First-principles data

NbW4 (space group Fmmm), -1% uniaxial strain along [010] by DFT (LDA) -> average DOS within approximately ±0.2 eV of the Fermi level 0.420 states/eV per atom
rhombohedral Ag4AsF (space group R-3m, No. 166), under an applied pressure of 2.5 GPa by DFT-r2SCAN -> average DOS within approximately ±0.2 eV of the Fermi level 0.154 states/eV per atom
orthorhombic VMo3P4 (space group Pmm2, No. 25) by DFT-PBEsol -> average DOS within approximately ±0.2 eV of the Fermi level 0.551 states/eV per atom
IrPt2NiAl4 (space group Pmm2) by DFT-r2SCAN -> average DOS within approximately ±0.2 eV of the Fermi level 0.312 states/eV per atom
monoclinic InBNBi (space group Cm, No. 8) by PBE+D3(BJ) -> average DOS within approximately ±0.2 eV of the Fermi level 0.337 states/eV per atom, average Fermi velocity 6.798 10⁵ m/s
tetragonal RuNiCu3 (space group I4mm, No. 107), -1.6% equibiaxial strain in (110) by DFT-r2SCAN -> average DOS within approximately ±0.2 eV of the Fermi level 0.944 states/eV per atom, elastic strain energy 4.387 meV atom⁻¹, average in-plane stress (σ_xx + σ_yy)/2 (tensile > 0) -3.638 GPa
hexagonal V2STe2 (space group P-6m2, No. 187), shear strain of +3.6% between the [1-100] and [11-20] directions by DFT-PBEsol (remark: doubtful: the average over energy may be far from the value at the Fermi level itself, and can even change the other way) -> average DOS within approximately ±0.2 eV of the Fermi level 0.486 states/eV per atom
orthorhombic MnFePd3Pt3 (space group Amm2, No. 38), cell parameters taken from MnFePd3Ni3 by DFT-PBEsol -> average DOS within approximately ±0.2 eV of the Fermi level 0.727 states/eV per atom, spin polarisation of the electronic states near the Fermi level -3.62 %, largest on-site spin moment 3.483 μB
trigonal HfMoN2 (space group P-3m1, No. 164) by DFT-PBE (remark: doubtful) -> average DOS within approximately ±0.2 eV of the Fermi level 0.284 states/eV per atom
tetragonal NaPd3 (space group I4/mmm, No. 139), +3% biaxial strain in (001), no Poisson relaxation by DFT-PBE -> average DOS within approximately ±0.2 eV of the Fermi level 1.248 states/eV per atom, average Fermi velocity 1.934 10⁵ m/s
tetragonal ScNaInHg (space group P4/nmm, No. 129) by DFT-PBEsol -> average DOS within approximately ±0.2 eV of the Fermi level 0.523 states/eV per atom
D022 NbPd3 (space group I4/mmm) by LAK -> average DOS within approximately ±0.2 eV of the Fermi level 0.500 states/eV per atom, average Fermi velocity 4.453 10⁵ m/s
rhombohedral La2Ag4AlGa (space group R-3m, No. 166) by DFT-PBE -> average DOS within approximately ±0.2 eV of the Fermi level 0.400 states/eV per atom
cubic Tb3Al (space group Pm-3m, No. 221), ε_[111] = -2%, uniaxial by DFT-PBE -> average DOS within approximately ±0.2 eV of the Fermi level 4.123 states/eV per atom, average Fermi velocity 0.782 10⁵ m/s, spin polarisation of the electronic states near the Fermi level -72.01 %, largest on-site spin moment 5.743 μB, elastic strain energy 2.820 meV atom⁻¹, stress along the uniaxial loading direction (positive for tension) -1.736 GPa
tetragonal SrCuZnGe2 (space group I-4m2, No. 119) by r2SCAN+rVV10 -> average DOS within approximately ±0.2 eV of the Fermi level 0.211 states/eV per atom
hcp palladium (space group P6_3/mmc, No. 194) by DFT-r2SCAN -> average DOS within approximately ±0.2 eV of the Fermi level 2.174 states/eV per atom, average Fermi velocity 2.642 10⁵ m/s
L12 triiron aluminide by WC -> average DOS within approximately ±0.2 eV of the Fermi level 0.527 states/eV per atom, average Fermi velocity 2.930 10⁵ m/s, spin polarisation of the electronic states near the Fermi level -27.78 %, largest on-site spin moment 2.338 μB; vs lab value: Fe3Al (D03, Fm-3m): ordered moment = 1.46 μB (for Fe, 298 K, A site, neutron diffraction)
monoclinic MoPAs (space group Cm, No. 8), ε_[100] = +2.4%, uniaxial by DFT-PBE -> average DOS within approximately ±0.2 eV of the Fermi level 0.319 states/eV per atom, elastic strain energy 7.961 meV atom⁻¹, stress along the uniaxial loading direction (positive for tension) 6.382 GPa
monoclinic Zr2CN (space group C2/m, No. 12), +2.4% equibiaxial strain in (001) by DFT-PBE -> average DOS within approximately ±0.2 eV of the Fermi level 0.274 states/eV per atom, elastic strain energy 21.92 meV atom⁻¹, average in-plane stress (σ_xx + σ_yy)/2 (tensile > 0) 11.26 GPa
trigonal AgGaSeTe (space group P3m1, No. 156), ε_[0001] = -0.8%, uniaxial by DFT-PBEsol -> average DOS within approximately ±0.2 eV of the Fermi level 0.364 states/eV per atom, average Fermi velocity 6.441 10⁵ m/s, stress along the uniaxial loading direction (positive for tension) -0.510 GPa
Pb2HfRuO6 (space group C2/m) by PW91 -> average DOS within approximately ±0.2 eV of the Fermi level 0.323 states/eV per atom, spin polarisation of the electronic states near the Fermi level -90.95 %, largest on-site spin moment 1.366 μB
tetragonal Fe2Co2N (space group P4/mmm, No. 123), +0.8% equibiaxial strain in (001) by DFT-PBE -> average DOS within approximately ±0.2 eV of the Fermi level 0.900 states/eV per atom, spin polarisation of the electronic states near the Fermi level -56.49 %, largest on-site spin moment 2.257 μB, elastic strain energy 1.555 meV atom⁻¹, average in-plane stress (σ_xx + σ_yy)/2 (tensile > 0) 2.954 GPa
SiTi (space group I-4m2) by DFT-PBEsol -> average DOS within approximately ±0.2 eV of the Fermi level 0.411 states/eV per atom, average Fermi velocity 4.019 10⁵ m/s
GdRu2Si2 (space group I4/mmm) by r2SCAN+rVV10 -> average DOS within approximately ±0.2 eV of the Fermi level 0.473 states/eV per atom, spin polarisation of the electronic states near the Fermi level -10.07 %, largest on-site spin moment 6.833 μB; vs lab value: ordered moment = 6.98 μB (tetragonal ThCr2Si2-type, for Gd, 5 K, neutron powder diffraction)
cubic PbSn (space group Pm-3m, No. 221) by DFT-PBEsol -> average DOS within approximately ±0.2 eV of the Fermi level 0.591 states/eV per atom, average Fermi velocity 11.99 10⁵ m/s, energy per atom referenced to the P2/c structure -21.06 meV atom⁻¹
trigonal ZrTe2 (zirconium(IV) telluride) (space group P-3m1, No. 164), under an applied pressure of 3 GPa by r2SCAN+rVV10 -> average DOS within approximately ±0.2 eV of the Fermi level 0.255 states/eV per atom, average Fermi velocity 4.954 10⁵ m/s
cubic TiNbCu4 (space group F-43m, No. 216), +3% biaxial strain in (001), no Poisson relaxation by DFT (LDA) -> average DOS within approximately ±0.2 eV of the Fermi level 1.778 states/eV per atom, elastic strain energy 25.93 meV atom⁻¹, average in-plane stress (σ_xx + σ_yy)/2 (tensile > 0) 10.26 GPa
hexagonal NiAl (nickel monoaluminide) (space group P-6m2, No. 187) by DFT-PBE -> average DOS within approximately ±0.2 eV of the Fermi level 0.387 states/eV per atom, average Fermi velocity 6.199 10⁵ m/s
monoclinic Pt5RuGe2Si (space group Pm, No. 6), +2% equibiaxial strain in (100) by RPBE -> average DOS within approximately ±0.2 eV of the Fermi level 0.502 states/eV per atom
cubic Ta6AgAl (space group Pm-3, No. 200), +0.75% equibiaxial strain in (001) by SCAN -> average DOS within approximately ±0.2 eV of the Fermi level 1.272 states/eV per atom
hexagonal ThRh2 (space group P6_3/mmc, No. 194), under an applied pressure of 6 GPa by r2SCAN+SOC -> average DOS within approximately ±0.2 eV of the Fermi level 0.238 states/eV per atom
trigonal Re2S3Te (space group P3m1, No. 156) by DFT-PBEsol -> average DOS within approximately ±0.2 eV of the Fermi level 0.748 states/eV per atom, spin polarisation of the electronic states near the Fermi level 12.85 %, largest on-site spin moment 0.309 μB